Task: estimate the PET-OMAD-S+D3(BJ) (machine-learned potential) result for AlB3N4 (Imm2) (at 0.5 GPa).
Answer: volume 10.0 Å³ per atom

Q: What does PET-OMAD-S (machine-learned potential) give for GaIn3As4 (R3m) (uniaxial [0001] strain of +1.2%)?
A: The volume is 27.1 Å³ per atom.

Q: What does DFT-PBE give for GeCo (Pm-3m) (FM state)?
A: The volume is 12.6 Å³ per atom.

When unstrained La2O3 (Ia-3) is measured, the volume is 18.62 Å³/atom (diffraction).
Task: estimate the PET-MAD-S 1.6 (machine-learned potential) result for hexagonal lanthanum(III) oxide (uniaxial [1-100] strain of -1%).
Answer: volume 16.3 Å³ per atom

Task: estimate the MACE-MPA-0 (machine-learned potential) result for NbTa2TiC4 (Cmmm) (-0.8% (001) biaxial strain).
Answer: volume 10.9 Å³ per atom

Task: estimate the DFT-PBE result for V2CuAuTe4 (P-6m2).
Answer: volume 28.0 Å³ per atom

As measured, CuGaSe2 (I-42d) at ambient pressure has a volume of 21.76 Å³/atom (293 K, diffraction).
Task: estimate the SevenNet-l3i5 (machine-learned potential) result for chalcopyrite copper gallium selenide (at 6 GPa).
Answer: volume 20.8 Å³ per atom

In experiments on InP (F-43m), the volume is 25.27 Å³/atom (diffraction).
Q: What does PBE+D4 give for B1 indium(III) phosphide?
A: The volume is 20.6 Å³ per atom.

Task: estimate the PET-OMat-S (machine-learned potential) result for NbV2TaSi4 (Pmmm) (at 4 GPa).
Answer: volume 14.1 Å³ per atom

Q: What does rev-vdW-DF2 give for PbSiC2 (Pmm2) (at 2 GPa)?
A: The volume is 15.2 Å³ per atom.

Q: What does optB88-vdW give for Nb4P2O (P-6m2)?
A: The volume is 16.0 Å³ per atom.

Task: estimate the DFT-PBEsol result for OsMoTa2 (Fm-3m) (+3% (001) biaxial strain).
Answer: volume 16.6 Å³ per atom